Calculated properties

## Al2B3As3Sb2 [Imm2], at 8 GPa
r²SCAN results
remark: doubtful: the k-mesh, or the interpolation on it, may be too coarse
volume: 17.6 Å³/atom

## Hf2Ti2Se3S5 [P1]
rVV10 results
volume: 22.4 Å³/atom

## NdTeF [Cmme]
PBEsol+U results
volume: 21.7 Å³/atom

## Sr2AuAs [Fm-3m]
TM results
volume: 26.9 Å³/atom

## Ca3Ag2Zn [P2/m]
r²SCAN results
volume: 24.8 Å³/atom

## L12-ordered PtFe3
BEEF-vdW results
volume: 13.2 Å³/atom
measured: volume = 12.97 Å³/atom (diffraction)

## Au3Mo [Pmmn]
PBEsol results
volume: 16.6 Å³/atom

## CrFe2Pd2 [I4/mmm], at 3 GPa
PET-OMat-S (machine-learned potential) results
volume: 12.8 Å³/atom

## Sb4Se4TeS [P2/m], -1% (001) biaxial strain
r2SCAN+D3(BJ) results
volume: 27.2 Å³/atom

## H2HgNCl [Pmma], -0.5% axial strain in the [010] direction
HSE06+D3 results
volume: 15.1 Å³/atom

## AuNaF2 [R-3m]
PBEsol results
volume: 14.9 Å³/atom

## InGa3Te3S [P3m1]
HSE06+D3 results
volume: 30.0 Å³/atom

## CdZnGe2Bi4 [I-4], -1.5% (001) biaxial strain
MACE-MPA-0 (machine-learned potential) results
volume: 33.7 Å³/atom

## SnV6Ge [Pm-3]
r2SCAN+D3(BJ) results
volume: 13.9 Å³/atom

## Pb2Sb2O4BrCl [Amm2], +1.6% axial strain in the [001] direction
CHGNet 0.3.0 (machine-learned potential) results
remark: doubtful: it relaxed to a cell whose proportions differ from the given one's by over 8%
volume: 21.4 Å³/atom

## W2TaCN2 [C2], at 5 GPa
HSE06 results
volume: 10.2 Å³/atom

## AlW2 [P-3m1]
r2SCAN+rVV10 results
volume: 15.3 Å³/atom

## MgCaSi3 [Pmn21]
PBEsol results
volume: 22.2 Å³/atom

## AuKRbSb [P21/m]
PET-OMAD-S (machine-learned potential) results
volume: 34.4 Å³/atom

## Ge13C [I-4m2]
PET-OMAD-S (machine-learned potential) results
volume: 20.9 Å³/atom

## rutile SnO2 [P42/mnm]
r²SCAN results
volume: 12.1 Å³/atom
measured: volume = 11.92 Å³/atom (diffraction)

## Mg4CoNiO6 [C2/m]
HSE03 results
volume: 9.3 Å³/atom

## InLiC [F-43m]
TM results
volume: 12.8 Å³/atom

## Al2GaScN4 [P3m1], at 1.5 GPa
PET-OMat-S (machine-learned potential) results
volume: 11.8 Å³/atom